First-principles data

At the GGA-PBEsol level, trilithium tantalate [No. 12] (-1% equibiaxial strain in (001)) shows a volume of 9.1 Å³/atom. In experiments on unstrained Li3TaO4 (C2/c), the volume is 9.43 Å³/atom (293 K, diffraction).